Calculated properties

Q: What does r2SCAN meta-GGA give for B3N2P [C222] (at 3 GPa)?
A: The unit cell dimension a is 3.949 Å, the b is 11.80 Å, the cell parameter along the c axis is 3.948 Å, the ρ$_{calc}$ is 3.301 g/cm³, the average nearest-neighbour interatomic distance is 1.671 Å and the minimum first-shell distance around B is 1.625 Å.

Task: estimate the r2SCAN meta-GGA result for GaNbO$_4$ [No. 12] (+1.5% biaxial strain in the (001) plane).
Answer: unit cell dimension a 12.68 Å, b 3.851 Å, cell parameter along the c axis 6.562 Å, ρ$_{calc}$ 4.943 g/cm³, average nearest-neighbour interatomic distance 1.892 Å and minimum first-shell distance around O 1.796 Å
When GaNbO4 (C2/m) is measured, a = 12.66, b = 3.792, c = 6.615 Å (diffraction, on the paper's own axes).

Task: estimate the rVV10 result for Se [No. 12] (at 1 GPa).
Answer: unit cell dimension a 7.220 Å, b 3.929 Å, cell parameter along the c axis 4.565 Å, ρ$_{calc}$ 4.795 g/cm³, average nearest-neighbour interatomic distance 2.358 Å and minimum first-shell distance around Se 2.358 Å
Experiment gives Se (P3121) at ambient pressure a density of 4.809 g/cm³ (299 K).

Task: estimate the r2SCAN meta-GGA result for Ta$_2$NbN$_3$ [No. 194].
Answer: unit cell dimension a 2.911 Å, cell parameter along the c axis 17.62 Å, ρ$_{calc}$ 12.76 g/cm³ and average nearest-neighbour interatomic distance 2.220 Å